Computed values

* tetragonal Al2SiS (space group #122): r²SCAN mean atomic volume 21.6 Å3/atom
* triclinic SbTeSe3 (space group #2): r²SCAN+rVV10 mean atomic volume 28.3 Å3/atom
* tetragonal Sr2OTe (space group #129): r²SCAN+rVV10 mean atomic volume 26.8 Å3/atom
* monoclinic Sc8Ni2Rh (space group #12): r²SCAN mean atomic volume 19.7 Å3/atom
* tetragonal Mg4MnTe4Se (space group #82): r²SCAN+rVV10 mean atomic volume 31.4 Å3/atom
* orthorhombic AgCdAlTe3 (space group #21): HSE mean atomic volume 32.3 Å3/atom
* orthorhombic LaTiO3 (space group #62): r²SCAN+rVV10 mean atomic volume 12.3 Å3/atom; vs experiment: volume = 12.52 Å³/atom (diffraction)
* orthorhombic LiVSiO4 (space group #63): r²SCAN+U mean atomic volume 9.7 Å3/atom
* rhombohedral Sc5GeTe4 (space group #166): r²SCAN mean atomic volume 24.8 Å3/atom
* hexagonal LaHg2 (space group #191): r²SCAN mean atomic volume 26.5 Å3/atom; vs experiment: volume = 25.83 Å³/atom (diffraction)
* rhombohedral CeRh4Zn3 (space group #166): r²SCAN mean atomic volume 15.1 Å3/atom
* orthorhombic Sr3CeS7 (space group #44): r²SCAN+rVV10 mean atomic volume 25.0 Å3/atom
* C15 CaNi2 (space group Fd-3m): r²SCAN mean atomic volume 14.9 Å3/atom
* orthorhombic FeCoB (space group #69): r²SCAN mean atomic volume 8.8 Å3/atom
* tetragonal BaPd4Ag8 (space group #139): r²SCAN mean atomic volume 18.7 Å3/atom
* cubic La3GaO (space group #221): r²SCAN+rVV10 mean atomic volume 24.8 Å3/atom
* tetragonal Pt6ZnIn (space group #123): r²SCAN mean atomic volume 15.5 Å3/atom
* tetragonal Li2WS4 (space group #121): vdW-DF-cx mean atomic volume 24.2 Å3/atom
* monoclinic SnNbO4 (space group #8): HSEsol mean atomic volume 12.8 Å3/atom
* SrPd2Au4 (space group I4/mmm): r²SCAN mean atomic volume 19.2 Å3/atom
* gamma-ZrH: r²SCAN mean atomic volume 13.1 Å3/atom; vs experiment: volume = 13.01 Å³/atom (diffraction)
* orthorhombic BaPd2In3 (space group #63): r²SCAN mean atomic volume 24.2 Å3/atom
* orthorhombic K2Au3 (space group #71): r²SCAN mean atomic volume 27.0 Å3/atom; vs experiment: volume = 27.04 Å³/atom (diffraction)
* clinoenstatite-type MgGeO3: r²SCAN+rVV10 mean atomic volume 10.8 Å3/atom; vs experiment: volume = 10.88 Å³/atom (293 K, diffraction)